AM05 gives InAl2P3 (space group P3m1, #156) (+2% uniaxial strain parallel to [1-100]) a computed E_gap of 1.17 eV. r²SCAN gives L12 PdAu3 (space group Pm-3m) a C44 of 30.26 GPa, a ν_VRH of 0.441, a longitudinal sound speed in the polycrystalline material of 3.295 km s⁻¹, a polycrystalline transverse sound velocity of 1.068 km s⁻¹ and a Debye temperature from elastic constants of 141.3 K. RPBE gives Cr3Fe3Ga2C2 (space group P-4m2) a net magnetic moment μ of 0.75 μB per atom. PBE+U predicts that CaMnCo4O8 (space group F-43m, #216) has a net magnetic moment μ of 0.36 μB per atom. revPBE predicts that α-MnS ((001) plane strained biaxially by +2.4%, remaining dimensions unchanged) (remark: not the ground state) has a computed E_gap of 0.00 eV. r²SCAN predicts that Ca2MgPbGe2 (space group P-4m2, #115) (under biaxial strain of +1.2% in the (110) plane) (remark: doubtful) has an electronic density of states near the Fermi level (within about 0.2 eV) of 0.162 states/eV per atom. PBEsol gives YScIn2N4 (space group Pmmm, #47) (uniaxial [001] strain of +3%, laterally clamped) a minimum optical phonon frequency ω_min at the Γ point (imaginary modes negative) of 74.96 cm^-1. PBE gives Hf2Ti2VN5 (space group C2/m, #12) an electronic density of states near the Fermi level (within about 0.2 eV) of 0.375 states/eV per atom. r²SCAN gives B2SbAs (space group P-4m2, #115) a C33 of 240.0 GPa, a C44 of 125.5 GPa, a ν_VRH of 0.152, a HV (empirical estimate) of 16.35 GPa, a longitudinal sound speed in the polycrystalline material of 6.800 km s⁻¹ and a polycrystalline transverse sound velocity of 4.356 km s⁻¹. HSE06@PBE predicts that Cd3Be3S5Se (space group P3m1, #156) has a computed E_gap of 2.60 eV. PBE gives InGaN2 (space group I-42d) a total-energy difference E − E_R-3m of -372.4 meV atom⁻¹. r²SCANh gives wurtzite InSb a computed direct band gap of 0.164 eV. As measured, InSb (sphalerite, F-43m) has a band gap of 0.17 eV (300 K, direct). optB88-vdW gives V2Pt3SSe9 (space group P3m1, #156) (remark: doubtful: it includes the strain energy of another functional's geometry) a formation enthalpy of -0.43 eV atom⁻¹. PBE+D3(BJ) gives TaMoSe4 (space group P-6m2, #187) a density of 7.986 g/cm³, a ⟨dNN⟩ of 2.562 Å, an a-axis lattice constant of 3.354 Å, a cell length c of 12.65 Å and a mean bond length between the Mo site and its 6 nearest neighbours of 2.542 Å. PET-MAD-S 1.6 (machine-learned potential) gives PbSn4Te5 (space group I4/mmm, #139) (+1% uniaxial strain parallel to [100]) a volume per atom of 33.2 Å³ per atom. PET-OMAD-S (machine-learned potential) gives NaInSTe (space group Pmm2) a formation enthalpy of -0.53 eV atom⁻¹. HSE06@PBE predicts that Mg2GeSiO6 (space group Cc, #9) (under biaxial strain of -1.2% in the (010) plane) has a computed E_gap of 5.31 eV. SCAN predicts that Ga2InN3 (space group P-3m1, #164) (+1% uniaxial strain parallel to [11-20]) has a computed E_gap of 0.61 eV. HSEsol predicts that CuAlTi2O6 (space group R3) (+2.4% biaxial strain in the (0001) plane, other dimensions held) has a computed E_gap of 2.27 eV. PBEsol predicts that SbNbO4 (space group Cmmm) has a volume per atom of 13.2 Å³ per atom. In experiments on SbNbO4 (Pna21), the volume is 13.47 Å³/atom (diffraction). PBE predicts that Mg3CdZn4O8 (space group Pm, #6) (applied [001]–[010] shear of +1.5%) has a ⟨dNN⟩ of 2.002 Å, a smallest first-neighbour distance of oxygen of 1.956 Å and a longest O–X distance (X = first-shell neighbor) of 2.221 Å. PBE gives TiCrO3 (space group R32, #155) ((0001) plane strained biaxially by +3%, remaining dimensions unchanged) (remark: doubtful) an electronic density of states near the Fermi level (within about 0.2 eV) of 0.332 states/eV per atom and a degree of spin polarisation around EF of -60.83 %. PET-MAD-S 1.6 (machine-learned potential) gives YInF6 (space group P4/mmm, #123) (under biaxial strain of -1.5% in the (110) plane) a volume per atom of 18.8 Å³ per atom. vdW-DF-cx gives AgAlO2 (space group P4/mmm, #123) a volume per atom of 12.2 Å³ per atom. When AgAlO2 (P63/mmc) is measured, the volume is 11.09 Å³/atom (diffraction). PBE gives zinc-blende GaAs (space group F-43m) a density of 5.051 g/cm³, a ⟨dNN⟩ of 2.490 Å, an a-axis lattice constant of 5.751 Å and a mean bond length between the As site and its 4 nearest neighbours of 2.490 Å. Experiment gives GaAs (F-43m) a density of 5.3 g/cm³ (298 K) and a = 5.65 Å (300 K). PBEsol predicts that InGaAl2N4 (space group P-42m, #111) (remark: without LO-TO splitting) has an ω_max(Γ) of 667 cm^-1. PBEsol predicts that CoNi2Cu2 (space group R3m) (-0.75% biaxial strain in the (0001) plane) has an electronic density of states near the Fermi level (within about 0.2 eV) of 0.941 states/eV per atom, a degree of spin polarisation around EF of -51.57 %, a maximum local spin moment of 1.616 Bohr magnetons, an energy difference ΔE with respect to the unstrained lattice of 1.601 meV atom⁻¹ and an avg. in-plane stress (+ = tension) of -3.345 GPa. PBEsol predicts that Cd3ZnS4 (space group Cm, #8) (-1.2% uniaxial strain parallel to [100]) has a computed E_gap of 1.23 eV. SCAN gives SrCaTi2O6 (space group Fm-3m) a computed direct band gap of 2.280 eV. PBE predicts that delafossite AgScO2 has a density of 5.413 g/cm³, a ⟨dNN⟩ of 2.100 Å, an a-axis lattice constant of 3.241 Å, a cell length c of 18.69 Å and a mean bond length between the Sc site and its 6 nearest neighbours of 2.135 Å. When AgScO2 (R-3m) is measured, a = 3.211, c = 18.538 Å (3-layer polytype, powder). PET-OMat-S (machine-learned potential) predicts that K2SbNbO6 (space group Pmm2, #25) (under biaxial strain of -3% in the (100) plane) has a volume per atom of 12.6 Å³ per atom. PW91 predicts that Li2SnF6 (space group P-31m) (+0.5% uniaxial strain along [11-20]) has an effective mass of electrons of 0.83 m₀.